{"compound": "ordered Cd0.4Zn0.6Se0.2Te0.8", "space_group": "R3m, No. 160", "method": "MACE-MPA-0 (machine-learned potential)", "volume [Å³/atom]": 31.2}
{"compound": "Cd4S2SeTe", "space_group": "P3m1", "system": "P3m1 order with 10% unlike pairs", "method": "Stillinger-Weber (force field)", "volume [Å³/atom]": 27.6}
{"compound": "Si11GeN16", "space_group": "P1", "system": "+2% uniaxial strain along [001]", "method": "r2SCAN", "volume [Å³/atom]": 10.7}
{"compound": "zinc-blende Si0.5Ge0.5", "space_group": "F-43m, No. 216", "system": "-0.75% biaxial strain in the (001) plane", "method": "GFN1-xTB (tight binding)", "volume [Å³/atom]": 23.0}
{"compound": "CuAu-type In0.5Ga0.5P", "method": "LDA", "volume [Å³/atom]": 22.1}
{"compound": "TiMo2CrB4 (titanium molybdenum chromium boride)", "space_group": "Amm2, No. 38", "system": "-1% biaxial strain in the (100) plane", "method": "PET-OMat-S (machine-learned potential)", "volume [Å³/atom]": 9.8}
{"compound": "LiSbZr2O6", "space_group": "C2/m, No. 12", "method": "MACE-MPA-0 (machine-learned potential)", "volume [Å³/atom]": 17.8}
{"compound": "ordered K0.5Li0.5Te", "space_group": "P63/mmc, No. 194", "method": "PBE", "volume [Å³/atom]": 35.8}
{"compound": "ordered Mg0.75Zn0.25O", "space_group": "Imm2, No. 44", "system": "-2% uniaxial strain along [100]", "method": "PBEsol", "volume [Å³/atom]": 11.2}
{"compound": "PIrO3", "space_group": "P4mm, No. 99", "system": "at 5 GPa", "method": "PBEsol", "volume [Å³/atom]": 11.6}
{"compound": "ZrVN2", "space_group": "P-6m2", "method": "TPSS", "volume [Å³/atom]": 10.3}
{"compound": "CuAu-ordered Al0.5Ga0.5As", "space_group": "P-4m2, No. 115", "method": "r2SCAN", "volume [Å³/atom]": 22.8}
{"compound": "Zn2SSe", "space_group": "P63mc", "method": "Stillinger-Weber (force field)", "volume [Å³/atom]": 21.4}
{"compound": "Sn2NbTiO6 (tin niobium titanium oxide)", "space_group": "I4mm, No. 107", "method": "PBEsol", "volume [Å³/atom]": 12.9}
{"compound": "Ta2NbGe6 (tantalum niobium germanide)", "space_group": "C222, No. 21", "method": "PBE", "volume [Å³/atom]": 16.4}
{"compound": "InGaN2", "space_group": "P3m1", "system": "-0.75% uniaxial strain along [1-100]", "method": "PET-MAD-S 1.6 (machine-learned potential)", "volume [Å³/atom]": 13.4}
{"compound": "BeCl2", "space_group": "P-3m1", "method": "LDA", "volume [Å³/atom]": 16.5, "observed": "BeCl2 (Ibam): volume = 22.58 Å³/atom (diffraction)"}
{"compound": "ZnSnSi2O7", "space_group": "C2, No. 5", "method": "MACE-MPA-0 (machine-learned potential)", "volume [Å³/atom]": 11.7}
{"compound": "MgSnO3", "space_group": "P4mm", "method": "PBE+D3(BJ)", "volume [Å³/atom]": 13.9}
{"compound": "CoCdZn2O4 (cobalt cadmium zinc oxide)", "space_group": "Pm, No. 6", "method": "MACE-MPA-0 (machine-learned potential)", "volume [Å³/atom]": 13.4}
{"compound": "ZrTiO4", "space_group": "P-3m1", "method": "PBE+D3(BJ)", "volume [Å³/atom]": 12.9}
{"compound": "V2MoS6 (vanadium molybdenum sulfide)", "space_group": "P42/mnm, No. 136", "system": "at 10 GPa", "method": "PBEsol", "volume [Å³/atom]": 16.0}
{"compound": "anatase (titanium dioxide)", "method": "GFN1-xTB (tight binding)", "volume [Å³/atom]": 10.2, "observed": "volume = 11.35 Å³/atom (298 K, diffraction)"}
{"compound": "ordered Ga0.5Al0.5As0.25Sb0.75", "space_group": "R3m, No. 160", "system": "-1.5% uniaxial strain along [0001]", "method": "PBEsol", "volume [Å³/atom]": 27.0}